First-principles data

GGA-PBEsol gives Pt3NiSi4 (Pmc21) a formation energy from the elements of -0.7 eV per atom.
r2SCAN+rVV10 gives VOBr (Pmmn) (remark: doubtful: it includes the strain energy of another functional's geometry) a formation energy from the elements of -2.1 eV per atom.
GGA-PBEsol gives Ba3SnRu2O9 (P-3m1, #164) an average volume per atom of 13 Å^3/atom.
MACE-MPA-0 (machine-learned potential) predicts that the PdCoOSe(11-20) surface (R3m, #160) (7.9 Å film) has an E_surf of 0.4 J m⁻².
GGA-PBEsol gives the O3-NaCoO2(11-20) surface (R-3m, #166) (4.3 Å film) a mean NN distance of 1.962 angstrom, a distance between the top and bottom atomic planes of the slab of 3.547 angstrom and a minimum interatomic distance of 1.797 angstrom.
PET-OMAD-S (machine-learned potential) predicts that the (11-20) surface of Al4AsSb3 (R3m) (6.4 Å film) has an E_surf of 0.6 J m⁻².
Measurements on undoped Cs2SnCl6 (cubic vacancy-ordered double perovskite, Fm-3m) find an optical gap of 3.97 eV (powder, UV-visible reflectance/absorption). r2SCAN+rVV10 predicts that Te substituting for Sn in vacancy-ordered double perovskite Cs2SnCl6 (Fm-3m) (1 in 4) has a calculated maximum gap around the Fermi energy of 2.648 eV and a calculated gap between the highest occupied and lowest unoccupied levels of 2.648 eV.
GGA-PBEsol predicts that Ti3Ta2Si3 (Ama2, #40) has an average DOS within approximately ±0.4 eV of the Fermi level of 0.770 states/eV per atom.